Computed values

Crystal, Symmetry, System, experimental value, Theory, Result
NaNiV2O7, "P2/c, No. 13", -, -, PBE+U, largest spin moment on one atom 1.350 μB
LiCrS2, "C2/m, No. 12", uniaxial strain ε = +1% along [001], "unstrained LiCrS2 (P-3m1): ordered moment 2.26 μB (powder, for Cr, neutron diffraction)", r2SCAN, largest spin moment on one atom 2.872 μB
NaMnF3, Pnma, -, -, r2SCAN, largest spin moment on one atom 4.600 μB
BaCo2As2O8, "R-3, No. 148", -, "ordered moment 2.9 μB (single crystal, for Co, 4.2 K, helimagnetic, moments in (001) plane, neutron diffraction)", PBE+U, largest spin moment on one atom 2.730 μB
ε-LiV2O5, -, -, -, LDA, largest spin moment on one atom 0.001 μB
1T-Li2MnO2, -, "+1.5% [0001] uniaxial strain, lateral dimensions fixed", -, SCAN, largest spin moment on one atom 4.515 μB
TiRuO4, "Pmn21, No. 31", uniaxial strain ε = -1.5% along [001], -, PBE, largest spin moment on one atom 0.127 μB
ReAg2Cl6, "R-3, No. 148", (0001) plane strained biaxially by -2.4%, -, rev-vdW-DF2, "largest spin moment on one atom 2.245 μB; energy relative to the unstrained cell 4.531 meV/atom; mean in-plane stress, positive in tension -1.216 GPa"